trigonal Al₃Bi₃Se₁₃W₂ in P312, #149 | HSE06+D3 | calculated VBM–CBM gap 1.2 eV
rhombohedral BaBiO₆PbSb in R3, #146 | DFT-r2SCAN | net magnetic moment μ 0.0 μB per atom
FeWO4 in P-1 | r2SCAN+U | maximum atomic magnetic moment μ_max 3.42 Bohr magnetons | volume magnetization μ0M 0.00 T | ferromagnetic stabilization energy relative to the lowest competing magnetic order -6 meV per magnetic atom [experiment: FeWO4 (P2/c): ordered moment 4.75 μB (for Fe, 30 K, neutron powder diffraction)]
triclinic O₁₂Te₃W in P1̄, #2 | r2SCANh | calculated VBM–CBM gap 3.5 eV